{"formula": "WSe₂", "sg": "No. 187", "case": "2 GPa", "xc": "r²SCAN+D3(BJ)", "mean electron mass [m_e]": 0.53}
{"formula": "CsCl-type YAs", "sg": "No. 221", "xc": "rMS-RPBEl", "volume [Å³/atom]": 23.0, "lab value": "YAs (Fm-3m): volume 24.21 Å³/atom (diffraction)"}
{"formula": "Ni₂PtFe₂Mn", "sg": "No. 10", "xc": "AM05", "net moment [μB/atom]": 1.64}
{"formula": "Al₆CrHf", "sg": "No. 123", "xc": "DFT-r2SCAN", "net moment [μB/atom]": 0.29}
{"formula": "Ga₂CuSiO₆", "sg": "No. 187", "xc": "r²SCAN+D4", "density of states within about 0.2 eV of the Fermi level [states/eV per atom]": 0.166}
{"formula": "ilmenite-type SnCaO₃", "case": "strained +2.25% in shear between [11̄00] and [112̄0]", "xc": "DFT (LDA)", "computed band gap [eV]": 2.98, "lab value": "unstrained SnCaO3 (R-3): band gap 4.4 eV (powder, optical absorption)"}
{"formula": "Mn₂O₃", "sg": "No. 206", "xc": "DFT (LDA)", "largest spin moment on one atom [μB]": 3.003, "lab value": "Mn2O3 (Pbca): ordered moment 4.2 μB (for Mn, 2 K, neutron powder diffraction)"}
{"formula": "Pb₂VTiS₈", "sg": "No. 164", "case": "constrained to the TiVSn₂S₈ lattice", "xc": "PBEsol+DMFT", "largest lasting moment of a d shell in the paramagnet [μB]": 1.021, "largest instantaneous moment of a d shell [μB]": 1.968, "mass enhancement of the quasiparticles": 1.798}
{"formula": "Mo₂S₃", "sg": "No. 11", "case": "under biaxial strain of +2.25% in the (001) plane", "xc": "DFT-PBEsol", "volume [Å³/atom]": 16.3, "lab value": "unstrained Mo2S3 (P21/m): volume 16.48 Å³/atom (diffraction)"}
{"formula": "Al₆Ga₂Mn", "sg": "No. 189", "case": "P6̄2m configuration, 0% heteroatomic pairs", "xc": "DFT-r2SCAN", "lattice constant a [Å]": 7.114, "lattice constant c [Å]": 3.159, "density [g/cm³]": 4.273, "mean distance to the nearest neighbour [Å]": 2.529}
{"formula": "CuBS₂", "sg": "No. 122", "case": "strained +3.38% in shear between [110] and [001]", "xc": "DFT-HSE06", "mean distance to the nearest neighbour [Å]": 2.018, "shortest distance from S to its first shell of neighbours [Å]": 1.923, "longest distance from S to its first shell of neighbours [Å]": 1.954}
{"formula": "K₃SiTe₃", "sg": "No. 12", "xc": "SevenNet-0 (machine-learned potential)", "energy of formation [eV/atom]": -0.86}